{"formula": "ZnAl10O16 (zinc aluminum oxide)", "sg": "R3m, No. 160", "xc": "r2SCAN+SOC", "r2SCAN E_g w/ SOC [eV]": 5.33}
{"formula": "Na3(SeO4)F", "sg": "P-43m", "xc": "r2SCAN+SOC", "r2SCAN E_g w/ SOC [eV]": 4.90}
{"formula": "lithium pyrosilicate", "sg": "P-421m, No. 113", "xc": "r2SCAN+SOC", "r2SCAN E_g w/ SOC [eV]": 5.59}
{"formula": "AgFr2AsBr6", "sg": "Fm-3m, No. 225", "xc": "r2SCAN+SOC", "r2SCAN E_g w/ SOC [eV]": 0.94}
{"formula": "LiBiCdF6", "sg": "P-31c", "xc": "r2SCAN+SOC", "r2SCAN E_g w/ SOC [eV]": 4.08}
{"formula": "SiNCl", "sg": "Pca21, No. 29", "xc": "r2SCAN+SOC", "r2SCAN E_g w/ SOC [eV]": 6.10}
{"formula": "Cs2N3I", "sg": "P4/mbm, No. 127", "xc": "r2SCAN+SOC", "r2SCAN E_g w/ SOC [eV]": 4.45}
{"formula": "C7H12Cl3NO4", "sg": "P-1, No. 2", "xc": "r2SCAN+SOC", "r2SCAN E_g w/ SOC [eV]": 4.62}
{"formula": "C13H9NO4", "sg": "P-1, No. 2", "xc": "r2SCAN+SOC", "r2SCAN E_g w/ SOC [eV]": 1.06}
{"formula": "lithium orthotantalate", "sg": "P2/c, No. 13", "xc": "r2SCAN+SOC", "r2SCAN E_g w/ SOC [eV]": 5.01, "experiment": "Li3TaO4 (alloy, Fm-3m): band gap = 4.65 eV"}
{"formula": "Tl2AgCuCl4", "sg": "I-42m", "xc": "r2SCAN+SOC", "r2SCAN E_g w/ SOC [eV]": 0.91}
{"formula": "CaAl2Si2-type Mg2BaAs2", "xc": "r2SCAN+SOC", "r2SCAN E_g w/ SOC [eV]": 1.35}
{"formula": "Mg(NO3)2·6H2O", "sg": "P21/c", "xc": "r2SCAN+SOC", "r2SCAN E_g w/ SOC [eV]": 4.18}
{"formula": "Cs2KIrO6 (cesium potassium iridium oxide)", "sg": "Fm-3m, No. 225", "xc": "r2SCAN+SOC", "r2SCAN E_g w/ SOC [eV]": 0.68}
{"formula": "CsK2InCl4 (cesium potassium indium chloride)", "sg": "P2/m, No. 10", "xc": "r2SCAN+SOC", "r2SCAN E_g w/ SOC [eV]": 3.69}
{"formula": "CdKICl2", "sg": "Cmcm, No. 63", "xc": "r2SCAN+SOC", "r2SCAN E_g w/ SOC [eV]": 2.88}
{"formula": "C18H22N2O4", "sg": "P-1", "xc": "r2SCAN+SOC", "r2SCAN E_g w/ SOC [eV]": 4.11}
{"formula": "C12H14Cl2N4Pd2", "sg": "P21/c, No. 14", "xc": "r2SCAN+SOC", "r2SCAN E_g w/ SOC [eV]": 1.38}
{"formula": "Ag5GaBr8", "sg": "I-4m2", "xc": "r2SCAN+SOC", "r2SCAN E_g w/ SOC [eV]": 1.97}
{"formula": "Cu2CdCl4 (copper cadmium chloride)", "sg": "P-42m, No. 111", "xc": "r2SCAN+SOC", "r2SCAN E_g w/ SOC [eV]": 1.02}
{"formula": "SrMg2CrN4", "sg": "Pmn21", "xc": "r2SCAN+SOC", "r2SCAN E_g w/ SOC [eV]": 1.86}
{"formula": "C4H3N3O4", "sg": "P21/c, No. 14", "xc": "r2SCAN+SOC", "r2SCAN E_g w/ SOC [eV]": 2.91}
{"formula": "Ta2La3O2N5", "sg": "I4/mmm, No. 139", "xc": "r2SCAN+SOC", "r2SCAN E_g w/ SOC [eV]": 0.75}
{"formula": "KNa2Sn2Cl7", "sg": "Imm2", "xc": "r2SCAN+SOC", "r2SCAN E_g w/ SOC [eV]": 1.98}
{"formula": "C8H6O5Zn", "sg": "C2/c, No. 15", "xc": "r2SCAN+SOC", "r2SCAN E_g w/ SOC [eV]": 3.33}
{"formula": "AcAgO2", "sg": "P63/mmc", "xc": "r2SCAN+SOC", "r2SCAN E_g w/ SOC [eV]": 2.77}
{"formula": "Cs2Sn2Se3 (cesium tin selenide)", "sg": "P-1, No. 2", "xc": "r2SCAN+SOC", "r2SCAN E_g w/ SOC [eV]": 1.50}
{"formula": "CdNa6Br2Cl6", "sg": "Fm-3m, No. 225", "xc": "r2SCAN+SOC", "r2SCAN E_g w/ SOC [eV]": 4.85}
{"formula": "C7H12Cl2O", "sg": "P-1, No. 2", "xc": "r2SCAN+SOC", "r2SCAN E_g w/ SOC [eV]": 4.15}
{"formula": "lead sulfide", "sg": "P63/mmc, No. 194", "xc": "r2SCAN+SOC", "r2SCAN E_g w/ SOC [eV]": 0.94, "experiment": "PbS (phase not stated): band gap = 0.41 eV (bulk value)"}
{"formula": "potassium tetrachlorostannate(II)", "sg": "Cmmm, No. 65", "xc": "r2SCAN+SOC", "r2SCAN E_g w/ SOC [eV]": 3.12}
{"formula": "MgZnSn2As4 (magnesium zinc tin arsenide)", "sg": "I-4, No. 82", "xc": "r2SCAN+SOC", "r2SCAN E_g w/ SOC [eV]": 0.57}